crystal & symmetry & system & theory & volume [Å³/atom] & measured \\
\hline
triclinic Cd15Ga16N16O16Sn & P1, No. 1 & - & HSE & 13.5 & - \\
tetragonal Pd2Zr & I4/mmm, No. 139 & - & r²SCAN & 17.2 & - \\
hexagonal AlGa6Ge3N13Zn3 & P63, No. 173 & - & r²SCAN & 11.3 & - \\
SrPoO3 & P212121 & - & r²SCAN & 16.6 & - \\
orthorhombic GeMoO4 & Cmmm, No. 65 & - & r2SCAN+U & 10.4 & - \\
cubic CaHN3Zr3 & Pm-3m, No. 221 & - & r²SCAN & 12.5 & - \\
tetragonal C4Mo35 & I4/mmm, No. 139 & - & r²SCAN & 14.7 & - \\
PbHf2O6 & Pbcn & - & r²SCAN & 12.7 & - \\
triclinic H10MgRb2Si2Zn2 & P-1, No. 2 & - & r²SCAN & 17.7 & - \\
Al2GeO5 & C2/c & - & r²SCAN & 9.0 & - \\
orthorhombic As4Rb4SiTi & I222, No. 23 & - & r2SCAN+rVV10 & 32.0 & - \\
triclinic O10SnTi4 & P-1, No. 2 & - & r2SCANh & 10.7 & - \\
monoclinic KLiO21Si10 & P2/c, No. 13 & - & r²SCAN & 13.4 & - \\
cubic S16SnZn15 & I-43m, No. 217 & - & r2SCANh & 20.3 & - \\
Pb4PtIr3O14 & Pmna & - & r²SCAN & 12.4 & - \\
Zr2Si2TeSe & P4mm & - & r2SCAN+rVV10 & 20.5 & - \\
triclinic N71SbW4 & P1, No. 1 & - & HSE06+D3 & 14.8 & - \\
CaNi2As2 & I4/mmm & - & r²SCAN & 16.3 & - \\
tetragonal H5K3Zn & I4/mcm, No. 140 & - & r²SCAN & 17.2 & volume 17.83 Å³/atom (diffraction) \\
Ba12Zr9Mo2O36 & Cmmm & - & r²SCAN & 14.9 & - \\
tetragonal Ni3P3Pt5 & I41md, No. 109 & - & r²SCAN & 13.9 & - \\
orthorhombic B66Ba13 & Amm2, No. 38 & - & r2SCAN+rVV10 & 12.1 & - \\
monoclinic Mo4SbSe23Ta8 & Cm, No. 8 & - & r2SCAN+rVV10 & 21.6 & - \\
NiPd2Si3 & Pnma & no spin & r²SCAN & 13.9 & - \\